First-principles data

With rVV10, we obtain for BiAlO3 in R-3 a calculated smallest valence-to-conduction band gap at the same k-point of 3.015 eV. Calculations on ZnMg3O4 in Cmmm (external pressure of 8 GPa) with HSE06 yield a calculated smallest valence-to-conduction band gap at the same k-point of 5.705 eV. With HSE06, we obtain for CdAlBiTe in R3m a calculated smallest valence-to-conduction band gap at the same k-point of 0.579 eV. With r2SCAN, we obtain for AgScGeO4 in I-4 a calculated smallest valence-to-conduction band gap at the same k-point of 2.675 eV. Calculations on Pb5Se4Te in C2/m with HISS yield a calculated smallest valence-to-conduction band gap at the same k-point of 0.964 eV, a shear modulus (VRH average) of 30.57 GPa, an E_Hill of 76.52 GPa, a VRH Poisson's ratio of 0.251, a longitudinal sound speed in the polycrystalline material of 3.358 km/s and a transverse acoustic velocity vT in polycrystalline form of 1.935 km/s. With DSH, we obtain for Ra2YPO6 in Fm-3m a calculated smallest valence-to-conduction band gap at the same k-point of 7.504 eV. With HSE06+D3(BJ), we obtain for 2H-WSe2 in P63/mmc (external pressure of 0.5 GPa) a calculated smallest valence-to-conduction band gap at the same k-point of 1.952 eV. In experiments on WSe2 (P63/mmc) at ambient pressure, the smallest direct gap is 1.62 eV (spectroscopic ellipsometry). Calculations on ZrHf3Se8 in P-3m1 with LDA yield a calculated smallest valence-to-conduction band gap at the same k-point of 1.025 eV. Calculations on LaSeCl in Pnma with LDA yield a calculated smallest valence-to-conduction band gap at the same k-point of 1.221 eV. With TASK, we obtain for Zn2MgSSe2 in P3m1 (cell parameters taken from MgCd2SSe2) a calculated smallest valence-to-conduction band gap at the same k-point of 2.768 eV. Calculations on M'-type TaLuO4 with HSEsol yield a calculated smallest valence-to-conduction band gap at the same k-point of 5.926 eV. With PBE0, we obtain for Ga2AgLiSe3Te in P1 (cell parameters taken from LiAgAl2Se3Te) a calculated smallest valence-to-conduction band gap at the same k-point of 2.817 eV. With LAK, we obtain for Al2RaBr6 in R3 (cell parameters taken from RaGa2Br6) a calculated smallest valence-to-conduction band gap at the same k-point of 4.083 eV. With HSE06, we obtain for Sn2HgPb2S5 in R-3m a calculated smallest valence-to-conduction band gap at the same k-point of 0.709 eV. Calculations on Ni2Ti2GeSi in R3m with HSE12s yield a calculated smallest valence-to-conduction band gap at the same k-point of 1.346 eV. Calculations on wurtzite AlP with DSH yield a calculated smallest valence-to-conduction band gap at the same k-point of 3.335 eV. In the lab, AlP (phase not stated) shows a smallest direct gap of 3.62 eV (77 K).